DFT results

Q: What does revPBE+D3 give for Fe2LuO4 (R-3m) (remark: D3 may have made this false; in its own antiferromagnetic order)?
A: The net magnetization is 0.0 μB per atom.
As measured, Fe2LuO4 (R-3m) has a net moment of 0.414 μB/atom (a saturated moment, from the magnetisation).

Task: estimate the rVV10 result for tongbaite (C2Cr3).
Answer: net magnetization 0.0 μB per atom

Q: What does LDA give for 312 MAX phase C2GeTi3?
A: The net magnetization is 0.0 μB per atom.

Task: estimate the PBE+U result for corundum-type V2O3 (R-3c) (remark: in its own antiferromagnetic order).
Answer: net magnetization 0.0 μB per atom

Task: estimate the PBE0 result for L12 CrPt3 (Pm-3m) (remark: in its own antiferromagnetic order).
Answer: net magnetization 0.0 μB per atom
In the lab, CrPt3 (Pm-3m) shows a saturation moment per atom of 0.545 μB (Cu3Au type, 0 K, ordered state).

Task: estimate the vdW-DF-cx result for CeSn3 (Pm-3m).
Answer: net magnetization 0.1 μB per atom

Q: What does vdW-DF-cx give for CeN (Fm-3m)?
A: The net magnetization is 0.0 μB per atom.

Q: What does PBEsol give for CsCl-type RhY?
A: The net magnetization is 0.0 μB per atom.

Task: estimate the PBE0 result for Cr7C3 (Pnma).
Answer: net magnetization 0.2 μB per atom

Task: estimate the OFR2 result for CsCl-type CoTi.
Answer: net magnetization 0.4 μB per atom

Q: What does r2SCAN-L give for Pd2Si (P-62m)?
A: The net magnetization is 0.0 μB per atom.

Task: estimate the HSE06 result for CeSi (Pnma).
Answer: net magnetization 0.8 μB per atom
As measured, CeSi (Pnma) has a saturation moment per atom of 0.875 μB (orthorhombic FeB-type, single crystal).